When CdS (P63mc) is measured, the volume is 25.12 Å³/atom (diffraction). With MACE-MPA-0 (machine-learned potential), we obtain for wurtzite CdS (P6₃mc) a volume per atom of 26.3 A^3/atom.
In the lab, Na2CO3 (C2/m) shows a volume of 11.52 Å³/atom (diffraction). With PBEsol, we obtain for Na2CO3 (C2/m) a volume per atom of 11.4 A^3/atom.
In experiments on unstrained BP (F-43m), the volume is 11.77 Å³/atom (diffraction). With GFN1-xTB (tight binding), we obtain for zinc-blende BP (F-43m) (+3% uniaxial strain along [111]) a volume per atom of 12.2 A^3/atom.
With MACE-MPA-0 (machine-learned potential), we obtain for FeCo₃Ni₃Ge (P4mm) a volume per atom of 11.4 A^3/atom.
With PET-OMat-S+D3(BJ) (machine-learned potential), we obtain for Ta₃NbSe₁₆I₂ (F222) a volume per atom of 25.3 A^3/atom.
With r2SCAN, we obtain for Ga6AsSb5 (Cm) (-1% biaxial strain in the (001) plane) a volume per atom of 27.4 A^3/atom.
With AM05, we obtain for PtNi3Cu2Al4 (P3m1) a volume per atom of 13.6 A^3/atom.
Experiment gives GaP (F-43m) a volume of 20.24 Å³/atom (diffraction). With TPSS, we obtain for 3C-GaP a volume per atom of 20.6 A^3/atom.
With r2SCAN, we obtain for Pb₃HfZrTiO₉ (P3m1) ((0001) in-plane biaxial strain of +2%) a volume per atom of 14.1 A^3/atom.
Calculations on Pb₃HgMgTe₅ (R3m) with MACE-MPA-0 (machine-learned potential) yield a volume per atom of 32.3 A^3/atom.
As measured, YTaO4 (P2/c) has a volume of 12.22 Å³/atom (diffraction). Calculations on YTaO₄ (P2₁/c) with SevenNet-0 (machine-learned potential) yield a volume per atom of 12.8 A^3/atom.
Calculations on TaW₂MoS₈ (P-6m2) ((0001) in-plane biaxial strain of +0.5%) with GFN1-xTB (tight binding) yield a volume per atom of 17.3 A^3/atom.